Calculated properties

1. diamond cubic silicon, (110) surface plane, H-passivated thin film, t = 9.6 Å: HSE06@PBE computed VBM–CBM gap 1.68 eV; vs measured: bulk Si (diamond cubic, Fd-3m): band gap = 1.12 eV (300 K, absorptance spectroscopy with Tauc analysis)
2. MoSeTe (Pnma): HSE06 hybrid DFT computed VBM–CBM gap 1.33 eV
3. monoclinic chromium(III) chloride: HSE03 computed VBM–CBM gap 3.50 eV; vs measured: optical gap = 3.1 eV (monoclinic layered, optical transmission)
4. PtAl (P4/mmm): DFT-LDA computed VBM–CBM gap 0.00 eV; vs measured: PtAl (P213): band gap = 0 eV (a metal, no gap)
5. BaSrHf2O6 (Cmmm): LDA (VWN) computed VBM–CBM gap 3.49 eV
6. Rb2AgInCl6 double perovskite (Fm-3m): HSE06@PBE computed VBM–CBM gap 2.31 eV
7. Zr2Se3S3 (Pm): PBE+D3(BJ) computed VBM–CBM gap 0.26 eV
8. NbFeZn2 (P4/mmm), (110) surface plane, 5.8-Å-thick slab: DFT (PBE) computed VBM–CBM gap 0.00 eV
9. InGaAl2N4 (Cm), (010) surface plane, 4.8-Å-thick slab: PBE0@PBE computed VBM–CBM gap 2.95 eV
10. Ga2SeS (P3m1), sheet, 2 layers: HSE06@PBE computed VBM–CBM gap 2.58 eV
11. GeSi3 (P3m1): PBE0@PBE computed VBM–CBM gap 1.58 eV
12. HfWN2 (P-6): rSCAN computed VBM–CBM gap 0.00 eV
13. SnPbPt2S3Se5, sheet: HSE03 computed VBM–CBM gap 0.89 eV
14. wurtzite aluminum antimonide (P63mc), (11-20) surface plane, 13.0-Å-thick slab: HSE06@PBE computed VBM–CBM gap 1.60 eV; vs measured: bulk AlSb (phase not stated): band gap = 1.6 eV (indirect, approximate absorption edge, optical absorption)
15. Al3PAs2 (I-4m2), (100) surface plane, 5.9-Å-thick slab: DFT-LDA computed VBM–CBM gap 0.27 eV
16. WS3 (tungsten trisulfide) (P4/ncc): DFT-LDA computed VBM–CBM gap 0.86 eV
17. InAlPAs (Pm), (010) surface plane, 10.2-Å-thick slab: DFT (PBEsol) computed VBM–CBM gap 0.81 eV
18. cotunnite-type CaH2 (Pnma), (010) surface, 5.3 Å film: HSE06@PBE computed VBM–CBM gap 4.28 eV
19. Si2AsP, ultrathin sheet: HSE06 hybrid DFT computed VBM–CBM gap 2.50 eV
20. Nb2CN (Pnnm): DFT (PBE) computed VBM–CBM gap 0.00 eV
21. zinc-blende SnGe, (110) surface plane, H-passivated thin film, t = 6.5 Å: DFT (PBEsol) computed VBM–CBM gap 0.92 eV
22. CoCuAl2 (Pmc21): vdW-DF-C09 computed VBM–CBM gap 0.00 eV
23. HfTiO4 (hafnium titanate) (P21/m), (010) surface plane, 7.3-Å-thick slab: HSE06 hybrid DFT computed VBM–CBM gap 5.04 eV; vs measured: HfTiO4 (orthorhombic, Pbcn): optical gap = 3.42 eV (film, annealed, indirect allowed transition, XPS Hf:Ti 0.38:0.62, optical absorption)
24. delafossite YCuO2 (R-3m), (11-20) surface, 7.0 Å film: HSE06 hybrid DFT computed VBM–CBM gap 3.29 eV; vs measured: bulk YCuO2 (phase not stated): optical gap = 3.5 eV